Calculated properties

At the SevenNet-l3i5 (machine-learned potential) level, trigonal Sn2ZrBa3O9 (P-3m1, No. 164) shows a volume of 14.9 Å³/atom.

According to PW91, tetragonal VTaO5 (I4mm, No. 107) has a volume of 17.3 Å³/atom. Experimentally, VTaO5 (Pnma) has a volume of 16.19 Å³/atom (diffraction).

According to SevenNet-0 (machine-learned potential), trigonal AlGaCu2O4 (P-3m1, No. 164) (uniaxial [11-20] strain of -0.5%) has a volume of 10.8 Å³/atom.

According to PBE, In2PSb (P-4m2) has a volume of 30.9 Å³/atom.

At the PBE+D3(BJ) level, rhombohedral GaInSeTe (R3m, No. 160) (+1.5% equibiaxial strain in (0001)) shows a volume of 29.9 Å³/atom.

According to PBEsol, trigonal ScCuNF (P3m1, No. 156) has a volume of 14.5 Å³/atom.

At the PET-OMat-S (machine-learned potential) level, tetragonal ZnCd2S3 (I-4m2, No. 119) (+1.5% equibiaxial strain in (001)) shows a volume of 24.3 Å³/atom.

According to GFN1-xTB (tight binding), AlB3N4 (Pmm2) (at 1.5 GPa) (remark: doubtful: it relaxed to a cell whose proportions differ from the given one's by over 8%) has a volume of 10.5 Å³/atom.

According to PET-OMat-S (machine-learned potential), orthorhombic In2B2P3As (Pmm2, No. 25) (-1.5% equibiaxial strain in (100)) has a volume of 18.5 Å³/atom.

According to PBEsol, 3C-SiC (F-43m, No. 216) (-1% equibiaxial strain in (001)) has a volume of 10.2 Å³/atom. As measured, unstrained SiC (F-43m) has a volume of 10.35 Å³/atom (diffraction).

At the LDA level, trigonal Zn5MgSe6 (P3m1, No. 156) shows a volume of 22.3 Å³/atom.

At the PBEsol level, Nb2Ti3W3N8 (P3m1) (+1% biaxial strain in the (0001) plane) shows a volume of 10.2 Å³/atom.

According to r²SCAN+D3(BJ), orthorhombic ReTi2WS8 (Pmm2, No. 25) has a volume of 18.3 Å³/atom.

At the BKS (force field) level, SiO2 (Fddd) (+1% uniaxial strain along [100]) shows a volume of 13.8 Å³/atom. When unstrained SiO2 (P3221) is measured, the volume is 13.03 Å³/atom (diffraction).

At the r²SCAN+rVV10 level, monoclinic TiZrHf2S8 (P2/m, No. 10) shows a volume of 21.8 Å³/atom.

According to GFN1-xTB (tight binding), orthorhombic ReMo2TiS8 (Imm2, No. 44) (uniaxial [100] strain of -0.5%) (remark: doubtful: it relaxed to a cell whose proportions differ from the given one's by over 8%) has a volume of 17.0 Å³/atom.

At the r²SCAN+rVV10 level, trigonal MoNbSSe3 (P3m1, No. 156) shows a volume of 20.8 Å³/atom.

According to LDA, rhombohedral NiRuHf2Si2 (R-3m, No. 166) (3 GPa) has a volume of 16.3 Å³/atom.

At the r2SCAN level, tetragonal LaTeCl (P4/nmm, No. 129) (uniaxial [110] strain of -2.4%) shows a volume of 28.4 Å³/atom.

At the PBE level, trigonal Mn2SeTe (P3m1, No. 156) (remark: not the ground state) shows a volume of 29.1 Å³/atom.

At the PBEsol level, tetragonal PdSe (P42/m, No. 84) shows a volume of 19.5 Å³/atom. Measurements on PdSe (P42/mbc) find a volume of 19.50 Å³/atom (153 K, diffraction).

According to MACE-MPA-0 (machine-learned potential), L10 ZnPt (-2.4% equibiaxial strain in (001)) has a volume of 14.3 Å³/atom. As measured, unstrained ZnPt (P4/mmm) has a volume of 14.40 Å³/atom (diffraction).

According to PBE, Ga5AsSb4 (Imm2) has a volume of 28.7 Å³/atom.

According to PBE, CuAu-ordered Ga2PAs has a volume of 22.4 Å³/atom.

At the PBE level, tetragonal TiO2 (P42/nmc, No. 137) shows a volume of 10.2 Å³/atom. As measured, TiO2 (P42/mnm) has a volume of 10.41 Å³/atom (diffraction).

At the MACE-MPA-0 (machine-learned potential) level, cubic Ga2LiAu (Fm-3m, No. 225) shows a volume of 16.5 Å³/atom.

At the rev-vdW-DF2 level, monoclinic WSnTe4 (P2/m, No. 10) shows a volume of 29.2 Å³/atom.

According to r2SCAN, Hg3S2Te (P3m1) has a volume of 29.3 Å³/atom.

According to PBEsol, orthorhombic MoWN2 (Pmm2, No. 25) (uniaxial [010] strain of +0.75%) has a volume of 10.0 Å³/atom.

At the rev-vdW-DF2 level, trigonal Pt4S3Se5 (P3m1, No. 156) shows a volume of 19.6 Å³/atom.

According to PET-OMAD-S+D3(BJ) (machine-learned potential), monoclinic RuO4 (C2/c, No. 15) (uniaxial [001] strain of -0.8%) has a volume of 14.8 Å³/atom.

According to PBE, monoclinic Nb3TaAs2P2 (Cm, No. 8) (uniaxial [100] strain of -0.8%) has a volume of 16.7 Å³/atom.